DFT results

When SnSi3C2Ge2 (space group Amm2) (at 3 GPa) is calculated with PBE+D3, the D(E) averaged from about 0.2 eV below to about 0.2 eV above E$_F$ is 0.200 states/eV per atom.
We ran r2SCAN+rVV10 on WMo2 (space group P-3m1) and found that its D(E) averaged from about 0.2 eV below to about 0.2 eV above E$_F$ is 0.498 states/eV per atom and its average v$_F$ is 8.093 10⁵ m/s.
When Sc3LaB (space group Pm-3m) is calculated with WC, the D(E) averaged from about 0.2 eV below to about 0.2 eV above E$_F$ is 1.435 states/eV per atom, the Hill-averaged shear modulus G$_H$ is 33.16 GPa, the VRH Young's modulus is 85.29 GPa, the elastic stiffness c11 is 132.4 GPa, the elastic stiffness c12 is 33.44 GPa and the elastic stiffness c44 is 25.24 GPa.
When PdRu (space group P4/mmm) is calculated with PBE, the D(E) averaged from about 0.2 eV below to about 0.2 eV above E$_F$ is 1.560 states/eV per atom, the average v$_F$ is 3.899 10⁵ m/s, the Hill-averaged shear modulus G$_H$ is 112.6 GPa, the VRH Young's modulus is 291.7 GPa, the elastic stiffness c11 is 381.6 GPa and the elastic stiffness c12 is 155.9 GPa.
When B2 TiAu is calculated with PBEsol, the D(E) averaged from about 0.2 eV below to about 0.2 eV above E$_F$ is 1.373 states/eV per atom, the average v$_F$ is 2.749 10⁵ m/s, the spin polarization P close to the Fermi level is 25.36 % and the largest local magnetic moment (spin contribution) is 0.481 μ_B. In experiments on TiAu (orthorhombic Pmma), the ordered moment is 0.15 μB (for Ti, neutron diffraction).
When Pd2Pt2SSeTe2 (space group P3m1) is calculated with revTPSS, the D(E) averaged from about 0.2 eV below to about 0.2 eV above E$_F$ is 0.504 states/eV per atom.
We ran PBEsol on Pt$_6$TiSi$_2$ (space group P$\bar{6}$) (-2% biaxial strain parallel to (0001)) and found that its D(E) averaged from about 0.2 eV below to about 0.2 eV above E$_F$ is 0.217 states/eV per atom, its E$_{strained}$ − E$_{unstrained}$ is 6.304 meV atom⁻¹ and its half-trace of the in-plane stress tensor (compression negative) is -3.668 GPa.
We ran PBE on delta-TiH$_2$ (space group Fm$\bar{3}$m) and found that its D(E) averaged from about 0.2 eV below to about 0.2 eV above E$_F$ is 0.585 states/eV per atom and its average v$_F$ is 1.892 10⁵ m/s.
We ran PBEsol on CoPtNiAl$_3$ (space group Amm2) and found that its D(E) averaged from about 0.2 eV below to about 0.2 eV above E$_F$ is 0.537 states/eV per atom, its spin polarization P close to the Fermi level is -14.87 % and its largest local magnetic moment (spin contribution) is 0.569 μ_B.
When ZrHf$_3$Si$_4$ (space group Pmm2) (at p = 3 GPa) is calculated with PBE, the D(E) averaged from about 0.2 eV below to about 0.2 eV above E$_F$ is 0.452 states/eV per atom.
We ran WC on MnFe (space group Pm$\bar{3}$m) and found that its D(E) averaged from about 0.2 eV below to about 0.2 eV above E$_F$ is 1.106 states/eV per atom, its average v$_F$ is 3.174 10⁵ m/s, its spin polarization P close to the Fermi level is 50.44 %, its Hill-averaged shear modulus G$_H$ is 109.7 GPa, its VRH Young's modulus is 288.1 GPa and its elastic stiffness c11 is 330.3 GPa.
We ran PBE on FeGa2Te4 (space group P-42m) (+3% biaxial strain in the (001) plane) (remark: not the ground state) and found that its D(E) averaged from about 0.2 eV below to about 0.2 eV above E$_F$ is 0.354 states/eV per atom, its spin polarization P close to the Fermi level is -55.43 % and its largest local magnetic moment (spin contribution) is 3.007 μ_B.
When rock-salt VC (space group Fm-3m) is calculated with PBEsol, the D(E) averaged from about 0.2 eV below to about 0.2 eV above E$_F$ is 0.546 states/eV per atom and the average v$_F$ is 4.791 10⁵ m/s.
When Al$_2$O$_2$Se (space group I4/mmm) is calculated with r2SCAN+rVV10, the D(E) averaged from about 0.2 eV below to about 0.2 eV above E$_F$ is 0.129 states/eV per atom.
We ran PBEsol on InGaSe$_2$ (space group P4/mmm) (+1.5% biaxial strain parallel to (001)) and found that its D(E) averaged from about 0.2 eV below to about 0.2 eV above E$_F$ is 0.404 states/eV per atom and its half-trace of the in-plane stress tensor (compression negative) is 1.120 GPa.
We ran RPBE on YRu$_2$Si$_2$ (space group I4/mmm) and found that its D(E) averaged from about 0.2 eV below to about 0.2 eV above E$_F$ is 0.526 states/eV per atom.
We ran PBEsol+SOC on KIn$_2$CP (space group P4mm) (-1.5% biaxial strain parallel to (110)) (remark: doubtful) and found that its D(E) averaged from about 0.2 eV below to about 0.2 eV above E$_F$ is 0.160 states/eV per atom.
When α-Zr (space group P6$_3$/mmc) is calculated with WC, the D(E) averaged from about 0.2 eV below to about 0.2 eV above E$_F$ is 1.017 states/eV per atom.
When Na$_3$N (space group P6/mmm) is calculated with PBE (remark: doubtful), the D(E) averaged from about 0.2 eV below to about 0.2 eV above E$_F$ is 0.103 states/eV per atom.
When a 2D form of MoReSe$_4$ (same cell size and shape as MoReS$_4$) is calculated with revPBE, the D(E) averaged from about 0.2 eV below to about 0.2 eV above E$_F$ is 0.372 states/eV per atom.
We ran r²SCAN on Sr$_2$MgReS$_6$ (space group Fm$\bar{3}$m) (starting from the Fm-3m structure) and found that its D(E) averaged from about 0.2 eV below to about 0.2 eV above E$_F$ is 0.604 states/eV per atom.
When Pd$_2$Ni$_2$SiGe$_3$ (space group Pm) (+1.5% biaxial strain parallel to (001)) is calculated with LDA, the D(E) averaged from about 0.2 eV below to about 0.2 eV above E$_F$ is 0.291 states/eV per atom.
We ran WC on Mo$_2$RhNiAl$_4$ (space group R$\bar{3}$m) and found that its D(E) averaged from about 0.2 eV below to about 0.2 eV above E$_F$ is 1.116 states/eV per atom.
We ran PBEsol on epsilon-Cu$_3$Sn (space group Pmmn) (+2.4% biaxial strain parallel to (001)) and found that its D(E) averaged from about 0.2 eV below to about 0.2 eV above E$_F$ is 0.252 states/eV per atom and its half-trace of the in-plane stress tensor (compression negative) is 3.165 GPa.